DFT results

NbTiHf₂N₄ in Pmmm, No. 47 was studied in AM05, where its volume equals 10.8 Å³/atom.
Within DFT-PBE, B4P3N in P-43m is found to have a volume of 10.2 Å³/atom.
Within vdW-DF-cx, ZnCdSe₂ in P3m1, No. 156 is found to have a volume of 26.0 Å³/atom.
In experiments on CaWO4 (I41/a) at ambient pressure, the volume is 13.02 Å³/atom (298 K, diffraction). Within PET-MAD-S 1.6 (machine-learned potential), scheelite calcium tungsten oxide (pressure: 6 GPa) is found to have a volume of 12.3 Å³/atom.
Measurements on CuAu (P4/mmm) find a volume of 14.39 Å³/atom (diffraction). Within DFT-PBE, L10 CuAu is found to have a volume of 15.0 Å³/atom.
Within GFN1-xTB (tight binding), Si₅GeN₈ in Cc, No. 9 is found to have a volume of 11.6 Å³/atom.
Ni₄GeSi₃ in Pm, No. 6 was studied in DFT-PBE, where its volume equals 12.6 Å³/atom.
CuLi₂TeS₃I in Cm, No. 8 (-1% (010) biaxial strain) was studied in DFT-PBE, where its volume equals 23.9 Å³/atom.
Within SevenNet-l3i5 (machine-learned potential), Pd₈GeSi₃ in Imm2, No. 44 (pressure: 4 GPa) is found to have a volume of 14.6 Å³/atom.
Experimentally, unstrained Ti2N (I41/amd) has a volume of 12.58 Å³/atom (diffraction). Within DFT-r2SCAN, delta′-dititanium nitride in I4₁/amd, No. 141 (-3% (001) biaxial strain) is found to have a volume of 12.0 Å³/atom.
When Pd3Ta (I4/mmm) is measured, the volume is 15.01 Å³/atom (diffraction). Pd₃Ta in Pm-3m, No. 221 was studied in DFT-PBEsol, where its volume equals 15.0 Å³/atom.
LaBiSc2O6 in P3m1 (at 7.5 GPa) was studied in DFT-PBE, where its volume equals 13.2 Å³/atom.
Within DFT (LDA), CdHg3STe3 in Pmm2 is found to have a volume of 31.3 Å³/atom.
Within MACE-MPA-0 (machine-learned potential), SnTiCaSrO₆ in Pmm2, No. 25 is found to have a volume of 13.1 Å³/atom.
GeSi₇C₇Sn in P3m1, No. 156 (-1% [0001] uniaxial strain) was studied in DFT-PBEsol, where its volume equals 11.9 Å³/atom.
Within DFT-r2SCAN, Rh₃La₇ in P6₃mc, No. 186 is found to have a volume of 29.4 Å³/atom.
LiMn2S4 in Fd-3m was studied in SevenNet-0 (machine-learned potential), where its volume equals 17.1 Å³/atom.
Pb₃NSb in Pm-3m, No. 221 was studied in DFT-PBEsol, where its volume equals 25.3 Å³/atom.
Sn₂CuAgNi₄ in R-3m, No. 166 (+1.6% [1-100] uniaxial strain) was studied in DFT-PBE, where its volume equals 14.2 Å³/atom.
Sn₂Ru₂Th in I4/mmm, No. 139 was studied in MS2, where its volume equals 21.1 Å³/atom.
In experiments on W2Hf (Fd-3m), the volume is 18.28 Å³/atom (diffraction). Within DFT-PBEsol, cubic Laves phase W₂Hf is found to have a volume of 17.9 Å³/atom.
Co₂Ir in I4/mcm, No. 140 was studied in MACE-MPA-0 (machine-learned potential), where its volume equals 13.5 Å³/atom.
Within DFT-PBE, SnMn₃P in R-3m, No. 166 is found to have a volume of 16.7 Å³/atom.
Within DFT-PBEsol, SnGeO4 in Cmmm is found to have a volume of 11.2 Å³/atom.
Experimentally, unstrained InN (P63mc) has a volume of 15.39 Å³/atom (diffraction). Within GFN1-xTB (tight binding), cubic indium(III) nitride (-2% [111] uniaxial strain) is found to have a volume of 17.3 Å³/atom.
GeSi₃O₈ in P3, No. 143 (pressure: 3 GPa) was studied in DFT-PBEsol, where its volume equals 15.1 Å³/atom.
Within PET-OMat-S (machine-learned potential), Al₂Cu₅Rh in R-3m, No. 166 is found to have a volume of 12.7 Å³/atom.
Within SevenNet-l3i5 (machine-learned potential), CdPbTe₂ in R3m, No. 160 is found to have a volume of 41.9 Å³/atom.
Within PET-MAD-S 1.6 (machine-learned potential), Al₂InGaN₄ in P4/mmm, No. 123 is found to have a volume of 9.8 Å³/atom.
Within DFT (LDA), AlSb2BiTe5 in P3m1 is found to have a volume of 29.9 Å³/atom.
Experimentally, PdMn (P4/mmm) has a volume of 14.84 Å³/atom (diffraction). Within PET-OMat-S (machine-learned potential), PdMn in C2/m, No. 12 (remark: doubtful: it relaxed to a cell whose proportions differ from the given one's by over 8%) is found to have a volume of 15.2 Å³/atom.
Ge₃Si₃C₂ in P3m1, No. 156 was studied in PET-OMAD-S (machine-learned potential), where its volume equals 17.3 Å³/atom.